Calculated properties

As measured, Ta2PdS6 (C2/m) has a volume of 19.25 Å³/atom (diffraction). When Ta2PdS6 (C2/m) is calculated with PBE+D3(BJ), the volume per atom is 18.7 Å³/atom.
When CGe4Si7 (Cm) is calculated with SevenNet-0 (machine-learned potential), the volume per atom is 19.4 Å³/atom.
We ran DFT-r2SCAN on GeSi2O6 (C2) and found that its volume per atom is 12.9 Å³/atom.
In experiments on unstrained PbBr2 (Pnma), the band gap is 4.1 eV (8 K, two-photon excitation spectroscopy). When PbBr2 (Cmce) (+0.5% biaxial strain in the (001) plane) is calculated with rev-vdW-DF2, the calculated VBM–CBM gap is 2.40 eV.
We ran DFT-PBE on K2CoF4 (Fmmm) and found that its volume per atom is 16.0 Å³/atom.
When GaAl3O6 (R3) is calculated with DFT-PBEsol, the static dielectric constant is 11.3.
When Ho5Ni2In4 (Pbam) is calculated with DFT-PBE, the volume per atom is 23.2 Å³/atom.
When AlGa2BAs4 (Pmm2) is calculated with r²SCAN+D3(BJ), the volume per atom is 24.0 Å³/atom.
In the lab, SrNa2SiS4 (R3c) shows a band gap of 3.87 eV (powder, 295 K, diffuse reflectance). When SrNa2SiS4 (I-42m) is calculated with DFT-PBEsol, the calculated lowest direct band-gap energy E_dir is 3.048 eV.
We ran DFT-PBEsol on Ca2SeSO6 (Pmn2_1) and found that its calculated lowest direct band-gap energy E_dir is 4.259 eV.
When Pd3Zn3SnGe (Pm) is calculated with PET-OMat-S (machine-learned potential), the bulk modulus B is 101 GPa.
We ran SCAN on SnGeSe2 (Pmc21) and found that its harmonic average of the effective mass of holes over crystal directions is 0.358 m_e.